Calculated properties

crystal  symmetry  case  functional  remark  result  lab value
Ni2MnFe  P4/mmm  -  DFT (PBE)  -  G$_{VRH}$ 70.93 GPa; Young's modulus (Voigt–Reuss–Hill average) 184.6 GPa; elastic modulus C$_{11}$ 256.1 GPa; elastic modulus C$_{12}$ 47.40 GPa; elastic modulus C$_{13}$ 145.7 GPa; elastic modulus C$_{33}$ 235.2 GPa  -
ordered Si$_{0.5}$Ge$_{0.5}$  R$\bar{3}$m  (10$\bar{1}$0) slab, 4.6 Å film, hydrogen-capped  DFT (PBE)  -  slab thickness between the outermost non-H nuclei 3.468 Å; smallest separation between two non-hydrogen atoms 2.356 Å  -
rock salt SrS  Fm$\bar{3}$m  neutral Sr vacancy, 32-atom cell, S-rich  DFT (PBE)  -  energy of formation 2.9 eV  -
HfO2  P42/nmc  (100) surface, 8.9 Å film  revPBE  doubtful: it includes the strain energy of another functional's geometry  γ$_{surf}$ 1.2 J/m²  -
WSiC$_{2}$  P3m1  -  DFT (PBE)  without LO-TO splitting  highest optical phonon frequency at Γ 766 1/cm  -
ordered GeTe$_{0.75}$Se$_{0.25}$  R3m  -  PBE0@PBE  -  theoretical E$_{gap}$ 1.3 eV  -
CdSnCl$_{4}$ (cadmium tin chloride)  C2/m  -  HSE06@PBE  -  theoretical minimum direct energy gap 4.150 eV  -
Mg2SSe  R-3m  Br substituting for S, 1 in 8  r2SCAN+rVV10  -  theoretical widest band gap in the vicinity of the Fermi level 2.462 eV; theoretical energy of the lowest unoccupied state relative to the highest occupied state 0.000 eV  -
NaBiCl$_{4}$ (sodium bismuth chloride)  C2/m  -  PBE+D3(BJ)  -  formation energy from the elements -1.4 eV per atom  -
Rh-Cu-Pd compound Rh$_{3}$CuPd$_{2}$  P$\bar{6}$2m  -  PET-OMat-S (machine-learned potential)  -  bulk modulus B 196 GPa  -
dhcp Cu  -  (0001) slab, 6.2 Å film  PET-OMAD-S (machine-learned potential)  -  γ$_{surf}$ 1.6 J/m²  Cu (Fm-3m): mean surface energy = 1.67 J/m²
orthorhombic PdSe2  Pbca  (100) surface, 6.3 Å film  r2SCAN meta-GGA  -  theoretical E$_{gap}$ 0.0 eV  bulk PdSe2 (Pbca): band gap = 0.4 eV (thermal gap)
Mg-Y-Lu compound Mg$_{2}$Y$_{3}$Lu  C2  -  DFT (PBEsol)  -  DOS near E$_{F}$ (about ±0.4 eV) 1.272 states/eV per atom; energy relative to the composition-weighted average of MgY$_{2}$ and MgLu$_{2}$ in their R32 forms -2.753 meV per atom  -
ZnAuGe$_{2}$ (zinc gold germanide)  Pmn2$_{1}$  (100) slab, 8.0 Å film  DFT (PBEsol)  -  E$_{vac}$ − E$_{F}$ 4.6 eV  -
Al2TaNbO8  Cm  -  RPBE  -  directionally averaged hole effective mass (harmonic mean) 2.901 m_e  -
PtPd$_{3}$Si$_{3}$Ge  Cc  -  DFT (PBEsol)  -  average volume per atom 15 Å³ per atom  -
TaWMo  P3m1  (11-20) surface, 4.5 Å film  DFT (PBEsol)  -  E$_{vac}$ − E$_{F}$ 4.6 eV  -
Ni$_{2}$P (nickel phosphide)  P31m  neutral Ni vacancy (11-fold site), 27-atom cell, P-rich  PET-OMAD-S (machine-learned potential)  -  energy of formation -0.2 eV  -
NiAs-type SnCu  -  (10$\bar{1}$0) slab, 3.5 Å film  DFT (PBE)  -  DOS near E$_{F}$ (about ±0.2 eV) 0.476 states/eV per atom  -
Ge$_{3}$CSi$_{6}$  Cm  -  DFT (PBE)  doubtful: so small a gap may close between the k-points  theoretical E$_{gap}$ 0.1 eV  -
YGaN$_{2}$ (yttrium gallium nitride)  P$\bar{4}$m2  Sc substitutional on Y, 1 in 8  DFT (PBEsol)  -  substitution energy E$_{sub}$ -0.7 eV  -
Nb2Br5Cl3  Cm  -  PBE+D3(BJ)  -  G$_{VRH}$ 8.20 GPa; Young's modulus (Voigt–Reuss–Hill average) 20.99 GPa; Γ-point frequency of the computational cell's topmost phonon branch 348.1 1/cm; energy relative to the composition-weighted average of NbCl$_{4}$ and NbBr$_{4}$ in their C2/m forms 13.40 meV per atom  -
Al2InAs3  Cmc21  -  HSE06 hybrid DFT  -  theoretical E$_{gap}$ 2.1 eV  -
xenotime-type LuPO$_{4}$  -  -  DFT (PBEsol)  -  cell parameter a 6.796 Å; cell parameter along the c axis 5.952 Å  a = 6.783, c = 5.947 Å (diffraction)